Calculated properties

compound, space group, functional, average volume per atom [Å³/atom], experimental value
CrO2Sr, P4/mmm, GGA-PBE, 13.7, -
rubidium germanium iodide (RbGeI3), P21/m, GGA-PBEsol, 40.3, RbGeI3 (Pm-3m): volume 43.07 Å³/atom (diffraction)